DFT results

| Compound | Space group | Case | Functional | Remark | Result | measured |
|---|---|---|---|---|---|---|
| K2MnO3 | Cmcm | - | r2SCAN+U | - | energy of formation -1.8 eV/atom | - |
| KTl | Pm-3m | - | DFT (r2SCAN) | - | net moment 0.0 μB/atom | - |
| NaCd4As3 | R-3m | - | DFT (r2SCAN) | - | volume 25 Å³/atom | volume 24.12 Å³/atom (200 K, diffraction) |
| V2O5 | Fdd2 | - | DFT (r2SCAN) | - | density 2.25 g/cm³; energy above competing phases 50 meV/atom; cohesive energy 5.79 eV/atom | V2O5 (Pmmn): cohesive energy 5.6292 eV per atom (0 K); V2O5 (orthorhombic, Pmmn): density 3.36 g/cm³ |
| AcMg3P3 | P63/mmc | - | DFT (r2SCAN) | - | energy of formation -1.1 eV/atom | - |
| PrMnCo4 | P-6m2 | double counting: fixed, kelvin: 1200 | PBEsol+DMFT at 1200 K with a fixed double counting | 4f levels left out | magnetic ions' share of the states at the poorer edge of the gap by DMFT, taken as 0 if there is no gap or a wide band sets it 0.0 % | - |
| YAlCl6 | P312 | - | r2SCAN+rVV10 | - | energy of formation -2.2 eV/atom | - |
| Na2CdSe2 | C2/c | - | hybrid DFT (HSE06) | - | energy of formation -1.0 eV/atom | - |
| BaNiAs2 | Pmma | - | hybrid DFT (HSE06) | - | calculated band gap 0.6 eV | - |
| YAlC | Cmcm | - | DFT (r2SCAN) | - | volume 18 Å³/atom | - |
| MgC2 | C2/c | - | DFT (r2SCAN) | - | net moment 0.0 μB/atom | - |
| cotunnite-type BaF2 | - | - | PBE0 | - | volume 18 Å³/atom | BaF2 (Fm-3m): volume 19.86 Å³/atom (diffraction) |
| Sr7Ti2O11 | C2/m | - | hybrid DFT (HSE06) | - | calculated least direct gap 4.15 eV | - |
| TlRa2PaO6 | C2/m | - | DFT (r2SCAN) | - | density 9.49 g/cm³; energy above competing phases -55 meV/atom; cohesive energy 5.66 eV/atom | - |
| Ti6O11 | Amm2 | - | r2SCAN+U | - | density 3.76 g/cm³; energy above competing phases 55 meV/atom; states at Fermi level 0.15 per eV per atom | - |
| KAcSiS4 | P21/m | - | HSEsol | - | calculated least direct gap 3.72 eV; density 3.79 g/cm³; energy above competing phases -39 meV/atom | - |